When CdHgZr2S6 (R32) is calculated with PET-MAD-S 1.6 (machine-learned potential), the average volume per atom is 22.6 Å3/atom.
We ran GGA-PBE on Na5LiF6 (P-3m1, trigonal) and found that its unit cell dimension a is 3.248 Å and its c-axis lattice parameter is 15.99 Å.
We ran LDA on a neutral O vacancy (next to 4 Cr) in a sheet of Cr3AlO4Cl4 (calculated in a cell of 24 atoms) and found that its cell spin magnetic moment is 18 μB and its maximum spin magnetic moment on a single atom is 2.809 μB.
When a (010) slab of ordered PdGe0.5Si0.5 (P2_1/m, monoclinic) (film 5.2 angstroms in thickness) is calculated with PET-OMAD-S (machine-learned potential), the surface energy σ is 1.35 J m-2.
We ran PW91 on TlIn (Imma, orthorhombic) and found that its N(E) within ~0.2 eV of EF is 0.558 states/eV per atom.
We ran PET-MAD-S 1.6+D3(BJ) (machine-learned potential) on InGaSe2 (P63mc) and found that its incompressibility is 30 GPa.
When a (010) slab of Hf2NbTi2C5 (Imm2, orthorhombic) (film 8.9 angstroms in thickness) is calculated with r²SCAN (remark: doubtful: it includes the strain energy of another functional's geometry), the surface energy σ is 1.68 J m-2.
We ran GGA-PBE on PbGeSi4 (P3m1) and found that its average volume per atom is 24.0 Å3/atom.
We ran PET-OMat-S (machine-learned potential) on a neutral B vacancy in BN (Cmc21) (under -3% of biaxial strain in the (10-10) plane, 32-atom cell, N-rich) and found that its ΔEf is 5.70 eV.
We ran GGA-PBEsol on RhNi (P-6m2, hexagonal) and found that its computed energy band gap is 0.00 eV.
We ran r2SCAN+D3(BJ) on a (11-20) slab of NaBa3N (P6_3/mmc, hexagonal) (film 16.7 angstroms in thickness) and found that its computed energy band gap is 0.00 eV. Experiment gives bulk NaBa3N (P63/mmc) a band gap of 0 eV (metallic, no gap).
We ran GGA-PBEsol on a (11-20) slab of ferroelectric LiTaO3 (film 10.3 angstroms in thickness) and found that its ionization potential (IP) is 6.79 eV.